{"formula": "ordered Hf0.5Ti0.5Fe2", "sg": "P-3m1", "xc": "DFT (PBEsol)", "c13 [GPa]": 100.2, "c33 [GPa]": 327.8, "c44 [GPa]": 75.72, "largest local magnetic moment (spin contribution) [Bohr magnetons]": 1.537, "Poisson's ratio (Voigt–Reuss–Hill average)": 0.272, "longitudinal sound speed in the polycrystalline material [km/s]": 5.199}
{"formula": "GaZnSbS", "sg": "R3m", "xc": "HLE16", "hole effective mass (harmonic mean over directions) [m0]": 0.182}
{"formula": "Hf6VCrMn8", "sg": "I4/mmm", "case": "on the lattice of Ti6VCrMn8", "xc": "DFT (r2SCAN)", "remark": "doubtful", "bulk modulus [GPa]": 275}
{"formula": "ZrPbO3", "sg": "R-3", "case": "+1% axial strain in the [0001] direction", "xc": "GLLB-SC", "calculated lowest direct bandgap [eV]": 5.828}
{"formula": "alpha-quartz GeO2", "case": "+1.5% axial strain in the [1-100] direction", "xc": "rigid-ion Morse (force field)", "volume per atom [Å³/atom]": 17.0, "measured": "unstrained GeO2 (P3121): volume 13.54 Å³/atom (298 K, diffraction)"}
{"formula": "Cd3ZnS3Te", "sg": "P3m1", "case": "at 1 GPa", "xc": "DFT (r2SCAN)", "calculated bandgap energy [eV]": 0.19}
{"formula": "α-CdSO4", "sg": "Pmn21", "xc": "DFT (PBEsol)", "calculated lowest direct bandgap [eV]": 3.489}
{"formula": "NpSeO5", "case": "sheet", "xc": "DFT (PBEsol)", "electron affinity χ [eV]": 5.56}
{"formula": "Al4Pt5PdCe2", "sg": "Cmmm", "case": "in the unit cell of Ca2PdPt5Al4", "xc": "DFT (PBEsol)", "largest local magnetic moment (spin contribution) [Bohr magnetons]": 0.719}
{"formula": "SnSc6Te4S", "sg": "C2/m", "xc": "DFT (r2SCAN)", "mean bond length between the Sn site and its 6 nearest neighbours [angstrom]": 2.885}
{"formula": "urea (CH4N2O)", "sg": "P-421m", "xc": "HSE06+D3", "a-axis lattice constant [angstrom]": 5.514, "c-axis lattice parameter [angstrom]": 4.664, "density [g cm⁻³]": 1.406, "mean distance to the closest neighbouring atom [angstrom]": 1.074, "measured": "a = 5.578, c = 4.686 Å (293 K, diffraction)"}
{"formula": "Al4Mo", "sg": "I4/m", "xc": "DFT (PBEsol)", "mean density of states in a window of roughly ±0.2 eV centred on E_F [states/eV per atom]": 0.514}